{"compound": "AgBiCl4", "system": "atomically thin sheet", "method": "HSE06@PBE", "calculated bandgap [eV]": 3.1}
{"compound": "CaMgSi", "space_group": "Pnma", "system": "(001) surface, 16.5 Å film", "method": "hybrid DFT (HSE06)", "remark": "doubtful: the step to a band edge, which was taken from another method's bands, may not hold here", "valence band maximum below the vacuum level [eV]": 2.7}
{"compound": "ordered SnSi1.5Ge1.5C", "space_group": "No. 160", "system": "(11-20) facet, 3.7 Å slab", "method": "DFT (LDA)", "valence band maximum below the vacuum level [eV]": 4.8}
{"compound": "ordered Hf0.75Zr0.25N", "space_group": "No. 139", "system": "C replacing N (next to 5 Hf and 1 Zr), x_C = 25%", "method": "WC", "density of states N(E) averaged over approximately E_F ± 0.4 eV [states/eV per atom]": 0.265}
{"compound": "Na2Sb4O11", "space_group": "No. 167", "method": "r²SCAN0", "calculated maximum gap around the Fermi energy [eV]": 3.915, "calculated HOMO-LUMO energy gap ΔE_HL [eV]": 3.915}
{"compound": "zincblende cadmium selenide", "space_group": "No. 216", "system": "(110) facet, 17.2 Å slab", "method": "PBE0@PBE", "calculated lowest direct bandgap [eV]": 2.499, "experiment": "bulk CdSe (zincblende, F-43m): band gap = 1.7 eV (300 K)"}
{"compound": "anti-Ruddlesden–Popper Ca4As2O", "system": "(100) facet, 4.5 Å slab", "method": "r²SCAN+rVV10", "calculated lowest direct bandgap [eV]": 1.226}
{"compound": "hexagonal LaBr3", "space_group": "P63/m", "method": "HSE06@PBE", "calculated bandgap [eV]": 5.5, "experiment": "band gap = 5.9 eV"}
{"compound": "LiCuZr4S8", "space_group": "I-4m2", "system": "neutral S vacancy (next to 1 Cu and 3 Zr), 28-atom cell, from the pure elements", "method": "DFT-PBEsol", "remark": "doubtful: it includes the strain energy of another functional's geometry", "formation enthalpy [eV]": 4.0}
{"compound": "Mg5Ge", "space_group": "No. 155", "method": "DFT (r2SCAN)", "remark": "doubtful", "density of states N(E) averaged over approximately E_F ± 0.4 eV [states/eV per atom]": 0.438}
{"compound": "TiSSe", "space_group": "P-6m2", "method": "DFT (LDA)", "density of states N(E) averaged over approximately E_F ± 0.4 eV [states/eV per atom]": 0.485}
{"compound": "fcc copper", "system": "(001) facet, 7.1 Å slab", "method": "DFT-PBEsol", "density of states N(E) averaged over approximately E_F ± 0.2 eV [states/eV per atom]": 0.320}
{"compound": "Hf3NbN4", "space_group": "No. 12", "system": "(100) facet, 15.5 Å slab", "method": "DFT-PBE", "density of states N(E) averaged over approximately E_F ± 0.2 eV [states/eV per atom]": 0.423}
{"compound": "CrO3", "space_group": "Ama2", "system": "under -1.2% of biaxial strain in the (001) plane", "method": "rVV10", "calculated maximum gap around the Fermi energy [eV]": 1.835, "calculated HOMO-LUMO energy gap ΔE_HL [eV]": 1.835, "experiment": "unstrained CrO3 (Ama2): optical gap = 2.0 eV"}
{"compound": "Ga3Al3PAs5", "space_group": "P3m1", "method": "hybrid DFT (HSE06)", "calculated maximum gap around the Fermi energy [eV]": 1.452, "calculated HOMO-LUMO energy gap ΔE_HL [eV]": 1.452}
{"compound": "ZrSnTe4", "space_group": "No. 10", "system": "atomically thin sheet, 1L nanosheet", "method": "LDA (VWN)", "density of states N(E) averaged over approximately E_F ± 0.2 eV [states/eV per atom]": 0.368}
{"compound": "wurtzite CdS", "space_group": "P63mc", "system": "(10-10) surface, 14.3 Å film", "method": "PBE+D3(BJ)", "γ_surf [J m-2]": 0.5}
{"compound": "β-LiAl", "space_group": "Fd-3m", "method": "DFT-PBEsol", "average volume per atom [Å^3/atom]": 16}
{"compound": "NbSiC2", "space_group": "No. 186", "system": "(10-10) facet, 11.0 Å slab", "method": "DFT-PBEsol", "work function Φ [eV]": 4.1}
{"compound": "RuIr", "space_group": "No. 123", "system": "(110) facet, 9.6 Å slab", "method": "DFT-PBE", "work function Φ [eV]": 5.2}
{"compound": "body-centered cubic molybdenum", "system": "substitutional In atom, 1 in every 32 substituted", "method": "DFT (r2SCAN)", "substitutional energy [eV]": 0.8}
{"compound": "Cd2PI", "space_group": "No. 160", "system": "(11-20) facet, 6.5 Å slab", "method": "DFT (LDA)", "valence band maximum below the vacuum level [eV]": 5.6}
{"compound": "PdNb2S6", "space_group": "No. 12", "system": "atomically thin sheet, 2L", "method": "rev-vdW-DF2", "work function Φ [eV]": 5.8}
{"compound": "Ga4TeSeS2", "space_group": "P3m1", "system": "Sb substituting for Te, 1 in 4", "method": "PBE+rVV10L", "remark": "doubtful: it includes the strain energy of another functional's geometry", "substitutional energy [eV]": 0.8}
{"compound": "rutile tin dioxide", "system": "(100) facet, 9.5 Å slab", "method": "DFT (LDA)", "remark": "doubtful: it includes the strain energy of another functional's geometry", "γ_surf [J m-2]": 1.5}
{"compound": "RuRh", "space_group": "C2/m", "system": "(001) surface, 16.5 Å film", "method": "r²SCAN+rVV10", "density of states N(E) averaged over approximately E_F ± 0.2 eV [states/eV per atom]": 1.216}
{"compound": "barium cerate (BaCeO3)", "space_group": "No. 62", "method": "DFT (r2SCAN)", "lattice parameter a [Å]": 6.234, "lattice parameter b [Å]": 8.794, "lattice constant c [Å]": 6.247, "density [g/cm3]": 6.312, "avg. NN distance r_NN [Å]": 2.338, "shortest interatomic distance d_min [Å]": 2.248, "experiment": "a = 6.217, b = 8.778, c = 6.236 Å (298 K, diffraction, on the paper's own axes), density = 6.355 g/cm³ (perovskite type, X-ray cell volume)"}
{"compound": "ZnSiPAs", "space_group": "No. 160", "method": "DFT (LDA)", "density of states N(E) averaged over approximately E_F ± 0.2 eV [states/eV per atom]": 0.063}
{"compound": "ScCu3In2O6", "space_group": "C2/m", "system": "(010) surface, 14.8 Å film", "method": "DFT-PBEsol", "valence band maximum below the vacuum level [eV]": 4.4}
{"compound": "Cs2TeI6", "space_group": "Fm-3m", "system": "(111) surface, 13.4 Å film", "method": "DFT-PBEsol", "EA [eV]": 4.4}
{"compound": "wurtzite boron phosphide", "system": "(11-20) facet, 14.4 Å slab", "method": "HSE06@PBE", "calculated bandgap [eV]": 1.5, "experiment": "bulk BP (F-43m): band gap = 2.0 eV (298 K)"}
{"compound": "Ti3MoN2", "space_group": "No. 44", "method": "PET-OMAD-S (machine-learned potential)", "average volume per atom [Å^3/atom]": 12}